| crystal | symmetry | method | remark | volume [Å3/atom] | experiment |
|---|---|---|---|---|---|
| W5MoC3Si3 | P31m | DFT-PBEsol | - | 12 | - |
| Nb2Ag2N3F3 | C2 | DFT (r2SCAN) | - | 13 | - |
| Cd5SeTe4 | R3m | PET-OMat-S+D3(BJ) (machine-learned potential) | - | 33 | - |
| SnSiGe2 | P-4m2 | PET-OMat-S (machine-learned potential) | - | 26 | - |
| alpha-GeTe | - | PET-MAD-S 1.6 (machine-learned potential) | - | 28 | GeTe (Fm-3m): volume = 27.16 Å³/atom (diffraction) |
| SnZnMgGeO6 | R3 | DFT (LDA) | - | 10 | - |
| InAgCs2Cl2F4 | I4/mmm | DFT-PBEsol | - | 23 | - |
| B20 RhGe | P213 | DFT-PBEsol | - | 14 | RhGe (Pnma): volume = 15.01 Å³/atom (diffraction) |
| MoTiN2 | P-3m1 | DFT-PBEsol | - | 10 | - |
| Ge4TeSe3 | R3m | DFT (LDA) | - | 22 | - |
| Bi2Te3-type In2Te3 | - | DFT (LDA) | - | 29 | In2Te3 (F-43m): volume = 35.18 Å³/atom (diffraction) |
| TiZrHfSiO8 | I-4m2 | DFT-PBE | - | 12 | - |
| In3AlSe4 | P1 | rVV10 | - | 27 | - |
| CoFe | Pm-3m | DFT-PBEsol | - | 11 | volume = 11.66 Å³/atom (diffraction) |
| Si4GeC3 | P-43m | DFT (LDA) | - | 12 | - |
| tetragonal NaNbO3 | P4/mbm | DFT (LDA) | - | 12 | NaNbO3 (Pbcm): volume = 11.92 Å³/atom (diffraction) |
| Al2NP | R3m | RPBE | - | 16 | - |
| Zr4CN3 | Cmmm | PET-OMAD-S (machine-learned potential) | - | 12 | - |
| FeCoNi | P3m1 | PET-OMat-S (machine-learned potential) | - | 11 | - |
| Rh3Fe3SiGe2 | P-6 | DFT-PBEsol | - | 14 | - |
| LiScO2 | P41212 | DFT-PBEsol | - | 13 | - |
| NbFeBa2O6 | Pmm2 | DFT-PBE | not the ground state | 14 | - |
| rhombohedral Bi | R-3m | DFT-PBEsol | - | 34 | volume = 35.38 Å³/atom (diffraction) |
| NiPd2PtGe4 | Pm | DFT-PBEsol | - | 15 | - |
| W2V4RuTiO20 | Pm | DFT (r2SCAN) | - | 15 | - |
| antiperovskite GaMn3C | Pm-3m | DFT (r2SCAN) | doubtful | 13 | volume = 11.83 Å³/atom (diffraction) |
| ZrSnO4 | I41/amd | LDA+U | - | 13 | - |
| MgIr2Si | Fm-3m | DFT-PBEsol | - | 13 | - |
| rock-salt ScN | - | LAK | - | 12 | volume = 11.46 Å³/atom (diffraction) |
| L11 NiCu | R-3m | PET-OMat-S (machine-learned potential) | - | 11 | - |
| Mo2NbS6 | Cm | r²SCAN+rVV10 | - | 18 | - |
| In2AsSb | P-4m2 | DFT (r2SCAN) | - | 32 | - |